First-principles data

- La$_{2}$AuP$_{2}$O(110) slab (C2/m, monoclinic), 4.0 Å film: MS1 VBM depth below vacuum 4.18 eV
- Nb$_{2}$AuC (R3m, rhombohedral): PET-OMat-S (machine-learned potential) formation energy -0.41 eV per atom
- Nb$_{5}$Se$_{4}$ (I4/m, tetragonal): GFN1-xTB (tight binding) near-Fermi-level density of states (DOS, window half-width ≈ 0.4 eV) 1.429 states/eV per atom
- Cu$_{2}$SnCl$_{6}$, 2D slab: HSE12s computed energy of the lowest unoccupied state relative to the highest occupied state 2.986 eV
- Ag$_{2}$GaAl$_{4}$ (R$\bar{3}$m, rhombohedral), $\mathrm{Pb_{Ag}}$ defect, 1 in 8: r²SCAN substitutional energy 1.52 eV
- Au$_{4}$Ag$_{3}$Sn$_{2}$(100) slab (C2/m, monoclinic), 4.4 Å film: SG4 work function Φ 3.96 eV
- ZnInNO(010) slab (Pmc2$_{1}$, orthorhombic), 11.6 Å film: HSE06 computed lowest direct bandgap 1.330 eV
- Li2HgSnS3Te (Cm): SG4 computed bandgap energy 0.90 eV
- BaSr$_{3}$Sb$_{2}$O (I4mm, tetragonal): HSE06 computed lowest direct bandgap 1.397 eV
- BaAgInP$_{2}$ (C2/m, monoclinic): PBEsol (remark: doubtful: the gap is so narrow that the bands may be crossed or inverted) computed bandgap energy 0.06 eV
- germanium disulfide (Fdd2, orthorhombic): r²SCAN a 11.19 Å, lattice constant b 22.71 Å, unit cell dimension c 7.919 Å [observed: a = 11.66, b = 22.34, c = 6.86 Å (diffraction, on the paper's own axes)]
- ZnIn2S4, Hg substituting for In (4-fold site) in a sheet, 1 in 8: r2SCAN+rVV10 (remark: doubtful) work function Φ 5.87 eV
- BaPdInGa(11$\bar{2}$0) slab (R3m, rhombohedral), 6.7 Å film: r²SCAN specific surface energy 0.67 J/m2
- Ti$_{3}$Au$_{5}$(110) slab (P4/mmm, tetragonal), 9.6 Å film: r²SCAN (remark: doubtful) work function Φ 4.56 eV
- sigma-nickel pyrophosphate: LDA (remark: not the ground state) maximum local spin moment 1.609 Bohr magnetons
- Y2TeSe2 (C2/m): HSE06 formation energy -2.01 eV per atom
- Ta5GaSi2 (I4/mcm): r²SCAN a 6.574 Å, unit cell dimension c 11.90 Å
- LaCo$_{2}$P$_{2}$ (P4/nmm, tetragonal): r²SCAN formation energy -0.95 eV per atom
- CaPb(110) slab (P4/mmm, tetragonal), 5.0 Å film: HSE06 computed bandgap energy 0.00 eV
- Hf$_{4}$SSe$_{6}$Te (Cm, monoclinic), 2D slab, 1 layer: r2SCAN+D3(BJ)-ATM VBM depth below vacuum 5.45 eV
- YNi$_{4}$Sb$_{2}$(100) slab (P4$_{2}$/mnm, tetragonal), 3.7 Å film: r²SCAN work function Φ 4.45 eV
- BaNiGe (Pnma), (100) surface, 11.7 Å film: PBEsol work function Φ 2.68 eV
- CsTlTeSe$_{2}$(010) slab (C2/m, monoclinic), 8.1 Å film: PBEsol CBM depth below vacuum 3.66 eV
- BaPbUCoO$_{6}$ (F$\bar{4}$3m, cubic): r²SCAN (remark: doubtful) near-Fermi-level density of states (DOS, window half-width ≈ 0.4 eV) 0.516 states/eV per atom, spin polarization near E$_{F}$ -64.78 %
- ilmenite-type calcium stannate, $\mathrm{Pd_{Ca}}$ defect, 1 in 6: HSE06 substitutional energy 6.50 eV
- CoNiGe (Pmc2$_{1}$, orthorhombic): PET-OMat-S (machine-learned potential) volume 11.7 Å³/atom
- TlCuBiCl$_{6}$(100) slab (C2, monoclinic), 13.8 Å film: PBEsol magnetization M 0.11 Bohr magnetons per atom
- TiMoSTe$_{3}$ (P3m1, trigonal), $\mathrm{Ta_{Ti}}$ defect, 1 in 4: HSE06 computed energy of the lowest unoccupied state relative to the highest occupied state 0.000 eV
- Ba$_{2}$YbReO$_{6}$ (Fm$\bar{3}$m, cubic), $\mathrm{As_{O}}$ defect, 1 in 24: HSE06 (remark: doubtful: the run may have ended in a false, metastable or unconverged electronic or spin state) near-Fermi-level density of states (DOS, window half-width ≈ 0.4 eV) 0.346 states/eV per atom
- nickel orthosilicate (Fd$\bar{3}$m, cubic): r²SCAN maximum local spin moment 1.683 Bohr magnetons [observed: Ni2SiO4 (Pnma): ordered moment = 2.08 μB (for Ni, the larger of two sites' moments, at 2 K, by neutron diffraction, on a powder)]
- Y4N2STeSe (Cm): PET-OMat-S+D3(BJ) (machine-learned potential) elastic Debye temperature θ$_{D}$ 301.5 K
- zinc molybdate(110) slab (P2/c, monoclinic), 3.6 Å film: HSE06 CBM depth below vacuum 3.81 eV